{"formula": "PdCoNi2", "sg": "F-43m, cubic", "xc": "optB88-vdW", "calculated band gap [eV]": 0.00}
{"formula": "ordered Mg0.25Cd0.75Te", "sg": "Cm, monoclinic", "xc": "DFT-PBEsol", "calculated band gap [eV]": 1.05}
{"formula": "PbSnO3 (lead metastannate)", "sg": "Pm-3m, cubic", "case": "in the BaSnO3 lattice", "xc": "GW (G0W0@PBE)", "calculated band gap [eV]": 1.50, "experimental value": "unstrained PbSnO3 (Fd-3m): band gap = 2.8 eV (powder, UV-vis diffuse reflectance)"}
{"formula": "ordered Zr0.5Ti0.5Se2", "case": "freestanding sheet, under an in-plane biaxial strain of +1.6%", "xc": "GFN1-xTB (tight binding)", "calculated band gap [eV]": 0.00}
{"formula": "Pb3SnZr2O9", "sg": "Cmmm, orthorhombic", "case": "P = 12 GPa", "xc": "DFT (r2SCAN)", "calculated band gap [eV]": 3.08}
{"formula": "VTaCSi", "sg": "R3m, rhombohedral", "case": "uniaxial [0001] strain of +1%", "xc": "DFT (LDA)", "calculated band gap [eV]": 0.00}
{"formula": "Fe2GaP", "sg": "P21, monoclinic", "case": "biaxially strained by +4.5% in the (001) plane", "xc": "DFT-PBEsol", "calculated band gap [eV]": 0.00}
{"formula": "Al4PSb3", "sg": "P-4m2", "case": "+1.5% shear strain between [001] and [110]", "xc": "DFT-PBEsol", "calculated band gap [eV]": 0.70}
{"formula": "In3Ga2AlSb6", "sg": "C222, orthorhombic", "xc": "DFT (LDA)", "calculated band gap [eV]": 0.00}
{"formula": "La4HfZr2O12", "sg": "R-3, rhombohedral", "case": "uniaxial [11-20] strain of +2%", "xc": "PBE0@PBE", "calculated band gap [eV]": 6.60}
{"formula": "MgCd3Zn2S6", "sg": "P3m1, trigonal", "case": "uniaxial [1-100] strain of -0.75%", "xc": "PBE+D3(BJ)", "calculated band gap [eV]": 1.51}
{"formula": "WMoN", "sg": "R3m", "case": "at 4.5 GPa", "xc": "AM05", "calculated band gap [eV]": 0.00}
{"formula": "ordered Zr0.5Ti0.5O2", "sg": "Cm, monoclinic", "case": "uniaxial [010] strain of +0.8%", "xc": "DFT (LDA)", "calculated band gap [eV]": 3.13, "experimental value": "unstrained Zr0.5Ti0.5O2 (alloy, Pbcn): band gap = 3.65 eV (diffuse reflectance at room temperature)"}
{"formula": "ZrGe3O8", "sg": "P2/m, monoclinic", "xc": "vdW-DF-cx", "calculated band gap [eV]": 0.97}
{"formula": "antiperovskite La3AlC", "case": "+2.4% [110]/[001] shear strain", "xc": "r2SCAN+rVV10", "calculated band gap [eV]": 0.00}
{"formula": "Ca2InTaO6", "sg": "P4/mmm, tetragonal", "xc": "HSE06@PBE", "calculated band gap [eV]": 2.95}
{"formula": "Zr2TiN3", "sg": "P-3m1", "case": "-1.5% biaxial strain in the (0001) plane", "xc": "DFT (LDA)", "calculated band gap [eV]": 0.00}
{"formula": "MnZnS2", "sg": "Cm, monoclinic", "case": "biaxially strained by -2% in the (010) plane", "xc": "DFT-PBEsol", "calculated band gap [eV]": 0.99}
{"formula": "ReTe2", "sg": "P63/mmc", "xc": "rVV10", "calculated band gap [eV]": 0.00}
{"formula": "MgO (magnesium monoxide)", "sg": "P63mc, hexagonal", "xc": "DFT-PBEsol", "calculated band gap [eV]": 3.37, "experimental value": "MgO (rock salt, Fm-3m): band gap = 7.83 eV"}
{"formula": "ordered CoGe0.25Si0.75", "sg": "P21, monoclinic", "case": "uniaxial [010] strain of +2.4%", "xc": "DFT-PBEsol", "calculated band gap [eV]": 0.00}
{"formula": "ScAlN2", "sg": "P4/mmm", "xc": "GW (G0W0@PBE)", "calculated band gap [eV]": 1.71}
{"formula": "LiAuWCl6", "sg": "R3, rhombohedral", "xc": "DFT (LDA)", "calculated band gap [eV]": 0.00}
{"formula": "Al5BN3P3", "sg": "Cm, monoclinic", "case": "P = 12 GPa", "xc": "DFT (r2SCAN)", "calculated band gap [eV]": 0.00}